DFT results

1. Ni1 Rh1 Sb2 Sr1 (P4/nmm, No. 129): WC calculated band gap 0.0 eV
2. Ag4 Fe1 Hf1 (F-43m, No. 216): GGA-PBEsol calculated band gap 0.0 eV
3. Ag1 As1 In3 Sb1 Se2 (Pmm2, No. 25), superlattice period 3 + 3: HSE calculated band gap 0.2 eV
4. aluminum telluride (Al2Te3) (I4_1md, No. 109): PBE0 calculated band gap 3.1 eV [experiment: Al2Te3 (phase not stated): band gap = 2.5 eV]
5. silicon phosphide (SiP), two-dimensional crystal: DFT-LDA calculated band gap 1.5 eV
6. zirconium diselenide (ZrSe2) (R-3m, No. 166): HSE calculated band gap 1.0 eV [experiment: ZrSe2 (P-3m1): band gap = 1.18 eV]
7. Cd4 Hg1 Mg1 Se4 Te2 (Pmn2_1, No. 31), superlattice period 2 + 2: evGW0@PBEsol calculated band gap 1.0 eV
8. Mg2 Pb2 Se3 Sn2 Te3 (Pc, No. 7), superlattice period 2 + 2: GGA-PBEsol calculated band gap 0.3 eV